{"compound": "ordered CdTe0.25Se0.75", "space_group": "P-43m, #215", "method": "PET-OMAD-S (machine-learned potential)", "isotropic aggregate VS [km/s]": 1.577, "ΘD (elastic) [K]": 171.0}
{"compound": "InTe", "space_group": "Fm-3m", "method": "HISS", "calculated energy band gap [eV]": 0.0, "experimental value": "InTe (tetragonal TlSe-type, I4/mcm): band gap = 0.4 eV (77 K, scanning tunnelling spectroscopy)"}
{"compound": "PtRh2Cd", "space_group": "Cmmm, #65", "system": "on the lattice of PtRh2Zn", "method": "r2SCAN", "remark": "without LO-TO splitting", "ω_max(Γ) [cm-1]": 282}
{"compound": "NbTiRuC", "space_group": "P-6m2, #187", "method": "optB88-vdW", "mean atomic volume [Å³ per atom]": 13}